Calculations on NaCdBi (P63mc) with r²SCAN+rVV10 yield a mean Bader basin volume (Na) of 10.1 Å³, a mean Bader basin volume (Cd) of 27.7 Å³ and a mean Bader basin volume (Bi) of 44.6 Å³. With r2SCAN, we obtain for CaCo4In6 (I-42m) a field gradient Vzz (Ca) of 2.04 ×10²¹ V/m², a field gradient's asymmetry (Ca) of 0.29, a quadrupole coupling size (Ca) of 2.02 MHz, a highest NQR line (Ca) of 0.428 MHz, a field gradient Vzz (Co) of -3.09 ×10²¹ V/m² and a field gradient's asymmetry (Co) of 0.79. With r2SCAN, we obtain for orthorhombic Mg8Ir2Pd (Immm) a mean Bader charge (Mg) of 1.49 e, a mean Bader charge (Ir) of -4.24 e and a mean Bader charge (Pd) of -3.48 e. Calculations on rhombohedral Ac2GeAt2 (R-3m) with r²SCAN+rVV10 yield a mean electron mass of 0.47 m_e. Calculations on rhombohedral RbLaPo2 (R-3m) with r²SCAN+rVV10 yield a quadrupole coupling size (La) of 6.50 MHz, a highest NQR line (La) of 1.39 MHz, a field gradient Vzz (Po) of 1.16 ×10²¹ V/m² and a field gradient's asymmetry (Po) of 0.00. With r²SCAN+rVV10, we obtain for monoclinic Rb2Tm2ZrS6 (C2/m) a mean electron mass of 0.78 m_e. With r2SCAN, we obtain for Sr2ZnN2 (I4/mmm) a mean Bader basin volume (Sr) of 18.5 Å³, a mean Bader basin volume (Zn) of 20.2 Å³ and a mean Bader basin volume (N) of 18.8 Å³. With r2SCAN, we obtain for rhombohedral YSc2Au4Zn (R-3m) a field gradient Vzz (Zn) of -1.54 ×10²¹ V/m², a field gradient's asymmetry (Zn) of 0.00, a quadrupole coupling size (Zn) of 4.55 MHz and a highest NQR line (Zn) of 1.36 MHz. Calculations on tetragonal Ni2PtGe (I4/mcm) with r2SCAN yield a quadrupole coupling size (Ge) of 16.7 MHz and a highest NQR line (Ge) of 2.78 MHz. With r²SCAN+rVV10, we obtain for hexagonal Th6PdSb2 (P-62m) a states at Fermi level with spin-orbit coupling of 0.88 per eV per atom. In experiments on IrGa2 (Cmcm), the volume is 15.32 Å³/atom (diffraction). Calculations on orthorhombic IrGa2 (Pnma) with r2SCAN yield a volume of 15.0 Å³/atom. Calculations on monoclinic Cu5Au5Zn2 (C2/m) with r2SCAN yield a permittivity at 633 nm (ε1) of -13 and a permittivity at 633 nm (ε2) of 6.1. With r2SCAN, we obtain for Zr5Ge3 (P63/mcm) a reflectance (450 nm) of 51 %, a reflectance (550 nm) of 49 %, a reflectance (633 nm) of 53 % and a reflectance (650 nm) of 54 %. With r2SCAN, we obtain for monoclinic HfPd8Ga2 (C2/m) a volume of 15.2 Å³/atom. Calculations on Sr4MgIn (C2/c) with r2SCAN yield a nearest neighbours (Sr–In) of 3.40 Å and a nearest neighbours (Sr–Mg) of 3.48 Å. With r²SCAN+U shifted to the HSE06 gap, we obtain for trigonal EuNiAtO6 (P312) a calculated onset above band gap of 0.18 eV, an onset of direct absorption at 10 per μm of 2.09 eV, a direct absorption at 589 nm of 12 per μm and an efficiency of an ideal solar cell 0.5 μm thick by direct absorption of 19.0 %.